## Ti2V2ZnAlC2 (Imm2)
GGA-PBEsol results
energy of formation: -0.6 eV per atom

## orthorhombic Bi₂LaSb₂ (Cmcm, No. 63)
LDA results
density of states within about 0.2 eV of the Fermi level: 0.464 states/eV per atom

## 4H-Ge (P63/mmc), (10-11) surface, 7.6 Å film, hydrogen-capped
HSE results
theoretical smallest direct gap: 1.879 eV

## cubic Al₂Np (Fd-3m, No. 227)
HSE results
density of states within about 0.4 eV of the Fermi level: 0.438 states/eV per atom
spin polarisation near the Fermi level: 10.72 %
largest spin moment on one atom: 3.984 μB
experimental value: ordered moment = 1.5 μB (for Np, by neutron diffraction, on a polycrystal)

## beta-FeSi₂, Nb_Fe center (site 2 of 2), substitution level 1/16
r²SCAN results
lattice constant a: 9.882 Å
lattice constant b: 7.773 Å
lattice constant c: 7.798 Å
mean distance from the doped site to its 8 nearest neighbours: 2.549 Å
change in volume per atom: 2.136 %

## BaRhAg2In4 (R-3m)
r²SCAN results
volume: 24 Å³ per atom

## In2Ga4P5Sb (Cm), Pb substituting for Ga (site 4 of 4), 1 in 12
BLYP results
remark: doubtful: it includes the strain energy of another functional's geometry
substitution energy: 1.5 eV

## defect chalcopyrite Ga₂MnSe₄, Al_Mn center, substitution level 1/5
r²SCAN results
net spin moment of the cell: 19.07 μB
largest spin moment on one atom: 4.329 μB

## 1T-PtSe₂ (P-3m1, No. 164), Al_Pt center, substitution level 1/9
PET-OMat-S (machine-learned potential) results
remark: doubtful: it includes the strain energy of another functional's geometry
substitution energy: -0.6 eV

## rhombohedral C₃P₂Ti₅ (R-3m, No. 166), neutral Vac_C center (site 1 of 2), supercell size: 40 atoms
HSE results
density of states within about 0.4 eV of the Fermi level: 0.320 states/eV per atom

## tetragonal Rh₂Si₂Yb (I4/mmm, No. 139), Fe_Rh center, substitution level 1/10
HSE results
remark: doubtful
density of states within about 0.4 eV of the Fermi level: 0.295 states/eV per atom

## orthorhombic CaMg₂Rh(010) (Pnma, No. 62), 11.7 Å thick
r2SCAN+SOC results
remark: doubtful: it includes the strain energy of another functional's geometry
surface energy: 0.9 J/m²

## monoclinic PdSc₂Zn₅ (P2₁/m, No. 11), Hf_Sc center (10-fold site), substitution level 1/8
r²SCAN results
lattice constant a: 3.517 Å
lattice constant b: 9.042 Å
lattice constant c: 8.564 Å
mean distance from the doped site to its 10 nearest neighbours: 2.837 Å
change in volume per atom: -0.226 %

## CsK2At3 (P-3m1)
GGA-PBEsol results
remark: without LO-TO splitting
top optical phonon: 116 cm⁻¹

## YAgS2, (001) film, about 12 Å thick (on the ordered crystal's own axes), with Te for the outermost S
HISS results
ionization potential: 6.4 eV

## D03 Fe₃Ga (Fm-3m, No. 225), Sn_Ga center, 25% Sn-doped
r²SCAN results
lattice constant a: 5.856 Å
mean distance from the doped site to its 8 nearest neighbours: 2.604 Å
change in volume per atom: 3.217 %

## trigonal C₄HfSi₂W(11-20) (P3m1, No. 156), 8.0 Å thick
r²SCAN results
electron affinity: 3.9 eV

## PdAu2Al6 (C2/m), neutral Au vacancy, 45-atom cell
r²SCAN results
density of states within about 0.4 eV of the Fermi level: 0.316 states/eV per atom

## triclinic Ca₆Ir₃PdSr₄ (P1, No. 1)
LDA results
density of states within about 0.4 eV of the Fermi level: 0.468 states/eV per atom

## monoclinic Br₅SbSr₄(010) (C2/m, No. 12), 9.2 Å thick
optB88-vdW results
ionization potential: 4.0 eV

## Hf3Zr6N (Cmc21), (110) surface, 8.3 Å film
HSE03 results
density of states within about 0.2 eV of the Fermi level: 0.766 states/eV per atom

## hexagonal CuGe₂Mg₃Y₃(10-10) (P-62m, No. 189), 18.6 Å thick
GGA-PBEsol results
surface energy: 1.3 J/m²

## Rh5PdSe8 (F222), I substituting for Se (next to 1 Pd and 3 Rh), 1 in 16
SevenNet-0 (machine-learned potential) results
substitution energy: 0.6 eV

## monoclinic GaIn₄N₆Sc (Cm, No. 8), neutral Vac_In center (site 1 of 4), 36-atom supercell, elemental reference states
LDA results
remark: doubtful: it includes the strain energy of another functional's geometry
defect formation energy: 6.8 eV